Simulation summary

We ran r²SCAN on monoclinic Ge₁₀SiC (No. 8) and found that its formation energy from the elements is 0.2 eV per atom. We ran TM on rhombohedral RuCa₄O₆ (No. 167) and found that its magnetization M is 0.2 μ_B/atom. When rhombohedral Cd₅S₃SeTe (No. 160) is calculated with r²SCAN, the average volume per atom is 22 Å^3/atom. We ran MACE-MPA-0 (machine-learned potential) on orthorhombic SnInAu₂ (No. 59) (initial space group Pmmn) and found that its polycrystalline shear modulus in the Voigt-Reuss-Hill approximation is 13.90 GPa, its isotropic Young's modulus in the Voigt–Reuss–Hill (VRH) scheme is 39.03 GPa, its Poisson's ratio ν_H in the Hill approximation is 0.404, its longitudinal wave velocity of the polycrystalline aggregate is 2.794 km/s, its aggregate shear-wave velocity V_S is 1.121 km/s and its Debye temperature from elastic constants is 131.9 K. We ran r2SCAN+D3(BJ)-ATM on monoclinic SnTi₂Ca₂O₈ (No. 12) (+3% uniaxial deformation along [001]) and found that its average volume per atom is 13 Å^3/atom. We ran PBEsol on TiCrMn2Rh12 (I4/mmm) and found that its average volume per atom is 13 Å^3/atom. We ran rev-vdW-DF2 on trigonal ZrP₂O₆H₂ (No. 164) ((0001) plane strained biaxially by +1.6%, remaining dimensions unchanged) and found that its CBM effective mass is 0.94 m₀. When Mg6S2SeTe3 (P3m1) is calculated with PET-OMat-S (machine-learned potential), the formation energy from the elements is -1.1 eV per atom. When orthorhombic Ni₅PdFe₂ (No. 47) is calculated with SevenNet-0 (machine-learned potential) (remark: without LO-TO splitting), the highest-frequency Γ mode without LO–TO splitting is 264 cm-1. When tetragonal SnTe₃ (No. 129) is calculated with MACE-MPA-0 (machine-learned potential), the formation energy from the elements is -0.1 eV per atom. We ran mTASK on monoclinic Ni₂Pd₂TiZr₂As₄ (No. 6) and found that its calculated band gap is 0.0 eV. We ran HISS on orthorhombic Zn₂Co₃B₂ (No. 65) (non-spin-polarized) and found that its energy relative to the ferromagnetically initialized state is 907.6 meV per Co atom. We ran PBEsol on layered perovskite VSr₂O₄ and found that its average volume per atom is 13 Å^3/atom. Measurements on VSr2O4 (I4/mmm) find a volume of 13.22 Å³/atom (diffraction). When monoclinic CaGeCl₄ (No. 12) (fixed CaSnCl₄ cell) is calculated with DD-RSH-CAM, the calculated band gap is 5.0 eV. We ran HSE06+D3 on triclinic C₅H₃ClN₂O₂ (No. 1) (at 4 GPa) and found that its E_onset (α = 10 μm⁻¹) is 3.621 eV, its 589 nm reflectivity is 10.95 %, its real part of the complex refractive index at 589 nm is 1.989, its extinction coefficient κ (λ = 589 nm) is 0.000, its real part of the complex refractive index at 193 nm is 1.900 and its extinction coefficient κ (λ = 193 nm) is 0.567. When Cd3HfSe2Br6 (P21/c) is calculated with PBEsol (remark: doubtful), the CBM effective mass is 0.74 m₀. We ran PBEsol on tetragonal InZn₂Rh₃ (No. 123) and found that its formation energy from the elements is -0.4 eV per atom. We ran LDA on cubic CdAgF₃ (No. 221) and found that its lowest zone-center optical phonon frequency (negative if imaginary) is -160.1 cm-1. When monoclinic Sn₂Cu₂AgAu₂ (No. 12) is calculated with HSE06, the calculated band gap is 0.0 eV. When epsilon-SnCu₃ (No. 59) (+4.5% shear deformation between [010] and [100]) is calculated with LDA, the electronic DOS in a window of about ±0.2 eV centered on the Fermi energy is 0.261 states/eV per atom. We ran rMS-RPBEl on trigonal GaSc₄YN₆ (No. 156) and found that its CBM effective mass is 0.30 m₀. We ran r²SCAN on monoclinic Zn₃BeHg₂Mg₂S₈ (No. 6) and found that its average volume per atom is 21 Å^3/atom. When SrYMg4Pt2 (Amm2) (+2% uniaxial strain along [100]) is calculated with HSE06, the average volume per atom is 23 Å^3/atom. When HoSb2O4Cl (P4/mmm) is calculated with BLYP+U, the maximum spin magnetic moment on a single atom is 3.948 Bohr magnetons. When AlNb₂C MAX phase is calculated with MACE-MPA-0 (machine-learned potential), the average volume per atom is 15 Å^3/atom. We ran BEEF-vdW on Cd6S4SeTe (Cm) and found that its CBM effective mass is 0.10 m₀. When tetragonal GaPt₂Fe (No. 139) (+2% uniaxial deformation along [001]) is calculated with WC, the calculated band gap is 0.0 eV. When As4Se2S3 (C2/c) (-3.6% uniaxial strain along [100]) is calculated with r2SCAN+rVV10, the E_onset (α = 10 μm⁻¹) is 1.852 eV, the 589 nm reflectivity is 36.46 %, the real part of the complex refractive index at 589 nm is 3.805, the real part of the complex refractive index at 193 nm is 1.953 and the extinction coefficient κ (λ = 193 nm) is 1.827. We ran LDA on tetragonal CuZn₃Ir₄V₄ (No. 107) (remark: doubtful: it includes the strain energy of another functional's geometry) and found that its formation energy from the elements is -0.4 eV per atom. When Ni3Si (Pm-3m) is calculated with AM05, the electronic DOS in a window of about ±0.2 eV centered on the Fermi energy is 0.558 states/eV per atom and the average band velocity magnitude at E_F is 1.491 10⁵ m/s. We ran r²SCAN on cubic inverse perovskite Sr₃SiO and found that its average volume per atom is 26 Å^3/atom. As measured, Sr3SiO (Pnma) has a volume of 25.54 Å³/atom (diffraction). We ran PBEsol on trigonal ZnCa₂BaSi₂O₈ (No. 164) and found that its formation energy from the elements is -2.9 eV per atom.